LiNiO2 (lithium nickel dioxide) (C2/m), biaxial ε∥ = +3%, (100) plane
functional: PBEsol
calculated energy gap: 0.00 eV
experiment: unstrained LiNiO2 (R-3m): band gap = 0.4 eV (powder)

In2O3 (diindium trioxide) (Fdd2)
functional: PBE+D3(BJ)
calculated direct band gap: 0.571 eV
experiment: In2O3 (cubic bixbyite, Ia-3): band gap = 2.7 eV (single crystal, photoemission)

ordered Cd0.5Hg0.25Zn0.25Se (P3m1)
functional: Stillinger-Weber (force field)
lowest ω_opt(Γ) (< 0 if imaginary): 39.93 cm⁻¹

MnFeNi2 (P4/mmm), -3% biaxial strain in the (001) plane
functional: RPBE
electronic density of states near the Fermi level (within about 0.4 eV): 0.961 states/eV per atom
largest on-site spin moment: 3.059 Bohr magnetons
strain energy: 15.24 meV per atom
mean in-plane stress σ∥ (positive = tensile): -7.176 GPa